Calculated properties

Within a Pourbaix diagram (r2SCAN, with tabulated energies of ions and oxides), Be₂SiC₂ (No. 115) (pH: 7) is found to have an energy above the Pourbaix hull at pH = 7 and E = 0 V of 2.21 eV atom⁻¹, a fraction of non-O, non-H atoms dissolved or released as gas at pH 7 and 0 V of 40 % and a V(O-containing solid products)/V(parent) at pH 7, E = 0 V of 1.9. CdSO4 (Cmcm) was studied in HSE06, where its atomic volume equals 13 Å^3/atom. In experiments on CdSO4 (Pmn21), the volume is 12.12 Å³/atom (diffraction). Within r2SCAN+rVV10, B2AsP (I-42d) is found to have a density of 4.21 g/cc, an energy above the convex hull of competing phases of 9 meV/atom and a cohesion energy of 5.11 eV atom⁻¹. MgMoB4 (Cmcm) was studied in r2SCAN, where its ΔEf equals -0.4 eV atom⁻¹. Within r2SCAN+U+rVV10, Mn₂GeSi₄O₁₂ (No. 1) is found to have a highest magnetic moment on any atom of 4.14 μ_B, a saturation magnetic polarisation Js of 0.00 T and a FM stabilisation energy against the most favourable competing order of -39 meV per magnetic atom. Within r2SCAN, AuPdY₂ (No. 225) is found to have a net magnetization of 0.0 Bohr magnetons per atom. Within B3LYP, SnGeO₄ (No. 65) is found to have an atomic volume of 11 Å^3/atom. Cs2Hf7O15 (C2/m) was studied in r2SCAN, where its ΔEf equals -3.4 eV atom⁻¹. Li7Ag2As3 (P63cm) was studied in r2SCAN+rVV10, where its ΔEf equals -0.6 eV atom⁻¹. Nb₂KCS₂ (No. 166) was studied in r2SCAN, where its ΔEf equals -1.0 eV atom⁻¹. GaMoScGe₃ (No. 5) was studied in r2SCAN, where its atomic volume equals 16 Å^3/atom. Within r2SCANh, TiCuLaBaO₆ (No. 123) (species: O2, start: crystal) (remark: the crystal is unstable) is found to have a reaction energy for O₂ evolution of -0.40 eV per molecule.